Task: estimate the a hybrid's calculation of manganese's light (HSE06 ΔSCF on r2SCAN+U's structure, scaled to measurement) result for RbInW2O8 in P-3m1.
Answer: Mn⁴⁺ ²E emission energy 1.72 eV

Q: What does a hybrid's calculation of manganese's light (HSE06 ΔSCF on r2SCAN+U's structure, scaled to measurement) give for Y2GaTaO7 in Imma (ion: Mn4+, site: Ga)?
A: The Mn⁴⁺ ²E emission energy is 1.85 eV.

Q: What does a hybrid's calculation of manganese's light (HSE06 ΔSCF on r2SCAN+U's structure, scaled to measurement) give for LiInTe2O8 in C2/c (ion: Mn4+)?
A: The Mn⁴⁺ ²E emission energy is 1.85 eV.

Task: estimate the a hybrid's calculation of manganese's light (HSE06 ΔSCF on r2SCAN+U's structure, scaled to measurement) result for Mg3ZnGaTaO8 in R3m (ion: Mn4+).
Answer: Mn⁴⁺ ²E emission energy 1.87 eV